First-principles data

Crystal & Space group & Case & Functional & Theoretical Eg^dir [eV] & experiment \\
\hline
cubic SrTiO3 & Pm-3m & +2.25% shear strain between [110] and [001] & GW (G0W0 from LDA) & 3.659 & unstrained SrTiO3 (cubic perovskite, Pm-3m): smallest direct gap 3.77 eV (single crystal, 300 K, spectroscopic ellipsometry) \\
4H-SiC & - & +1.6% uniaxial strain along [1-100] & GW (G0W0 from PBE) & 4.215 & unstrained SiC (cubic, F-43m): smallest direct gap 6.0 eV (300 K) \\
As2 Se4 Sn1 & - & 2D sheet & rev-vdW-DF2 & 0.282 & - \\
NaCsGeCl6 & F-43m & +0.8% biaxial strain in the (110) plane & vdW-DF-cx & 1.455 & - \\